Computed values

formula; space group; case; functional; remark; result; measured
CuAlSeS; Cc; -; r2SCAN; -; V/N 19.9 Å3/atom; -
RhCoNiAl3; P3m1, trigonal; In on the Al site (In_{Al}) (next to 6 Al, 3 Co, 2 Ni and 3 Rh), 11.1% In-doped; LDA; -; "density of states within about 0.4 eV of the Fermi energy 0.590 states/eV per atom; total magnetic moment per cell 0.000 Bohr magnetons; largest single-site spin moment (m_max) 0.000 Bohr magnetons"; -
La3RuIn; -; (10-10) film, about 13 Å thick (on the ordered crystal's own axes), with Sc for the outermost La; r2SCAN; -; E_vac − EF 3.31 eV; -
Zr2AgAl2; P4/mbm; (100) surface, 16.6 Å film; rev-vdW-DF2; -; density of states within about 0.2 eV of the Fermi energy 0.622 states/eV per atom; -
TaPt5; Cmmm, orthorhombic; (100) facet, film thickness 9.8 Å; HSE12; -; E_vac − EF 5.13 eV; -
CrTiCN; P4mm, tetragonal; -; HSE06; -; calculated VBM–CBM gap 0.00 eV; -
FrY2F7; Cmmm, orthorhombic; neutral F-site vacancy (V_{F}) (site 3 of 3), 30-atom cell, μi = μi(pure element); HSE06; doubtful: it includes the strain energy of another functional's geometry; formation enthalpy 6.60 eV; -
TiMo3; Cmmm, orthorhombic; neutral Ti on the Mo site (Ti_{Mo}) (next to 6 Mo and 2 Ti), 36-atom host supercell, Mo-rich regime; r²SCAN+rVV10; -; formation enthalpy 0.09 eV; -
Mg9Si5; P63/m, hexagonal; Li on the Si site (Li_{Si}) (site 2 of 3), 1/10 substitution; LDA; -; density of states within about 0.4 eV of the Fermi energy 0.246 states/eV per atom; -
TiIrCo2; P4/mmm, tetragonal; Zr on the Ti site (Zr_{Ti}), 1/8 substitution; r2SCAN; -; density of states within about 0.4 eV of the Fermi energy 1.004 states/eV per atom; -
VMoO5; P4/n; -; v2-sregTM; -; "density of states within about 0.4 eV of the Fermi energy 0.125 states/eV per atom; spin polarisation in the vicinity of the Fermi level 33.32 %; largest single-site spin moment (m_max) 0.799 Bohr magnetons"; ordered moment = 0.41 μB (for V, 2 K, neutron powder diffraction)
Sn3CuO4; -; F substituting for O (next to 4 Sn) in a sheet, 1 in 16; HSE06; -; substitution energy E_sub -1.37 eV; -
MgHf12Al3; P4/mmm; -; r2SCAN; -; "unit-cell parameter a 4.344 angstrom; unit-cell parameter c 17.37 angstrom"; -
Y2Cu3Zn4Al; P-4m2; neutral Al interstitial, 40-atom cell; optB88-vdW; -; density of states within about 0.4 eV of the Fermi energy 0.512 states/eV per atom; -
ordered Mg0.4Cd0.6S0.2Se0.8; Imm2, orthorhombic; neutral Cd-site vacancy (V_{Cd}) (next to 1 S and 3 Se), periodic cell with 30 atoms; vdW-DF2; doubtful: the moment doesn't fit the electron count, so bands are partly filled on this k-mesh; "total magnetic moment per cell 1.546 Bohr magnetons; largest single-site spin moment (m_max) 0.374 Bohr magnetons"; -
NaAgF4; Fmmm; Mg substituting for Na, 1 in 4; LDA; doubtful: the moment doesn't fit the electron count, so bands are partly filled on this k-mesh; "total magnetic moment per cell 0.776 Bohr magnetons; largest single-site spin moment (m_max) 0.174 Bohr magnetons"; -